DFT results

SrMo2O4 (Imma) by DFT (PBEsol) -> crystallographic density D_x 6.577 g cm⁻³, mean NN distance 2.150 angstrom, cell length a 6.961 angstrom, length of lattice vector b 6.962 angstrom, unit-cell parameter c 7.159 angstrom, average distance from the Sr site to its 4 nearest neighbors 2.364 angstrom
Pd4AuLu (F-43m, cubic) by PET-OMat-S (machine-learned potential) (remark: without LO-TO splitting) -> highest-frequency Γ mode without LO–TO splitting 301 1/cm
HgZnCdMgTe4 (Pmm2, orthorhombic), uniaxial ε_[010] = +2%, ε_⊥ = 0 by mBJ -> hole effective mass (harmonic mean over directions) 0.338 m_e
zircon VScO4, ε_[001] = -2.4%, uniaxial by DFT (PBEsol) -> cell volume per atom 11.5 Å³ per atom [observed: unstrained VScO4 (I41/amd): volume 11.72 Å³/atom (diffraction)]
Pd3B2 (Imma, orthorhombic) by DFT (PBEsol) -> formation energy per atom -0.02 eV/atom
InAu3Sb2 (Cmcm, orthorhombic), ε_[100] = -1%, uniaxial by CHGNet 0.3.0 (machine-learned potential) -> cell volume per atom 23.9 Å³ per atom
Ga6PAs5 (C2) by DFT (LDA) (remark: doubtful: it includes the strain energy of another functional's geometry) -> formation energy per atom -0.34 eV/atom
CdSr2BaSb2O (I4mm, tetragonal) by MACE-MPA-0 (machine-learned potential) -> cell volume per atom 30.8 Å³ per atom
HfIn5N6 (C2/m, monoclinic) by DFT (r2SCAN) -> density of electronic states g(E) within roughly 0.4 eV on either side of the Fermi level 0.184 states/eV per atom
Ag2Ni5Zr (I4/mmm, tetragonal) by DFT (r2SCAN) -> formation energy per atom -0.05 eV/atom
Al3Fe2RhZr3 (P-62m, hexagonal) by LDA+SOC -> density of electronic states g(E) within roughly 0.2 eV on either side of the Fermi level 0.787 states/eV per atom
TiAg2MgSe4 (I-4, tetragonal) by BEEF-vdW -> formation energy per atom -0.72 eV/atom